[HSE12s] Ca3MoO6 [R-3]: volume = 13.6 Å³ per atom
[DFT-PBEsol] Cu [Fm-3m], +1.5% biaxial strain in the (110) plane: volume = 11.5 Å³ per atom; vs measured: unstrained Cu (Fm-3m): volume 11.79 Å³/atom (293 K, diffraction)